Simulation summary

RbLi2Bi (space group R3m) by DFT (PBEsol) → average volume per atom 33.3 Å³/atom
zinc-blende GaN (space group F-43m), -1% biaxial strain in the (110) plane by GFN1-xTB (tight binding) → average volume per atom 12.7 Å³/atom; vs experimental value: unstrained GaN (P63mc): volume = 11.52 Å³/atom (diffraction)
Rb3CdH5 (space group I4/mcm), +1.6% biaxial strain in the (001) plane by revM06 → calculated min. direct gap 5.726 eV
CuAgAl2S2Se2 (space group P1) by r2SCAN meta-GGA → calculated E_g 1.81 eV
Ti2IrSi5 (space group No. 21) by PBEsol+DMFT → maximum long-time d-shell magnetic moment in the paramagnetic phase 0.125 μ_B, max. instantaneous d moment 1.644 μ_B, QP mass enhancement 1.091
AsPO4 (space group No. 63) by DFT (PBEsol) (remark: without LO-TO splitting) → highest phonon wavenumber at q = 0 (without LO–TO splitting) 1051 cm^-1
CsRb2At3 (space group No. 164), +0.5% equibiaxial strain in (0001) by DFT-LDA → average volume per atom 51.0 Å³/atom
In3AlSbAs3 (space group No. 38) by PET-OMat-S (machine-learned potential) → enthalpy of formation -0.23 eV/atom
Hf2Zr3Ga (space group No. 123) by DFT (PBEsol) (remark: without LO-TO splitting) → highest phonon wavenumber at q = 0 (without LO–TO splitting) 200 cm^-1
Cd6SeTe5 (space group P-4m2) by PET-OMat-S (machine-learned potential) → G_H 13.79 GPa, aggregate Young's modulus Y (VRH) 36.63 GPa, elastic modulus C11 57.59 GPa, elastic modulus C12 18.81 GPa, elastic modulus C13 30.08 GPa, elastic modulus C33 46.64 GPa
TaNbFe (space group No. 74) by MACE-MPA-0 (machine-learned potential) → bulk modulus B_0 196 GPa
Sr2PdZn (space group No. 160) by MACE-MPA-0 (machine-learned potential) → average volume per atom 33.8 Å³/atom
Al2SSe2 (space group No. 109) by DFT (PBEsol) → conduction-band effective mass 0.38 m_e
Cu2CdGeSe3S (space group No. 1) by DFT (PBEsol) → bulk modulus B_0 68 GPa
CaSiP2O8 (space group C2/m) by HSE06 hybrid DFT → average volume per atom 11.1 Å³/atom
Ti2NiAl8 (space group No. 123), in the Zr2NiAl8 lattice by HSE06 hybrid DFT → density of states within about 0.4 eV of the Fermi energy 0.376 states/eV per atom
PdIn (space group R-3m) by r2SCAN meta-GGA → bulk modulus B_0 134 GPa
AgInRuH6 (space group P312) by HSE06 hybrid DFT → average volume per atom 10.2 Å³/atom
HfZrTi2P2 (space group No. 107) by DFT (PBEsol) → average volume per atom 15.8 Å³/atom
ScAl2N3 (space group No. 119), -0.75% uniaxial strain parallel to [100] by DFT (PBEsol) → E_strained − E_unstrained 0.520 meV/atom, uniaxial stress (+ tensile, − compressive) -1.801 GPa
Hf3Sn2S5Se5 (space group No. 156) by rVV10 → enthalpy of formation -1.04 eV/atom
Li2InGaS4 (space group I-4), at 8 GPa by HSE06 hybrid DFT → calculated min. direct gap 4.132 eV
BaSr3Cu4Sb4 (space group C2/m) by r2SCAN meta-GGA (remark: without LO-TO splitting) → highest phonon wavenumber at q = 0 (without LO–TO splitting) 182 cm^-1
SnSb2Te4 (space group R-3m), -0.5% uniaxial strain along [1-100] by r2SCAN+rVV10 → calculated E_g 0.38 eV
Si2Se (space group No. 63), at 2 GPa by rVV10 → average volume per atom 22.3 Å³/atom
ScAlWO6 (space group P312) by DFT (PBEsol) → bulk modulus B_0 183 GPa
SnSi9 (space group No. 160), in the GeSi9 lattice by r2SCAN meta-GGA → calculated E_g 0.00 eV
Si2CGe (space group No. 115) by GFN1-xTB (tight binding) → average volume per atom 16.3 Å³/atom
Ti4GeSiC2 (space group No. 187) by HSE06 hybrid DFT → calculated E_g 0.00 eV
Lu2S3 (space group P21/m) by vdW-DF2 → average volume per atom 26.0 Å³/atom
SiSe2 (silicon diselenide) (space group No. 205) by HSE06+D3(BJ) → enthalpy of formation -0.08 eV/atom; vs experimental value: SiSe2 (Ibam): formation enthalpy = -180 kJ/mol (298 K, thermochemical tables)
Fr2RhF5 (space group No. 123), (001) plane strained biaxially by -3%, remaining dimensions unchanged by DFT (PBEsol) → density of states within about 0.2 eV of the Fermi energy 0.788 states/eV per atom, spin polarization around the Fermi energy -19.38 %, largest atomic spin magnetic moment 0.120 μ_B, E_strained − E_unstrained 5.937 meV/atom, average in-plane stress (tensile positive) -1.514 GPa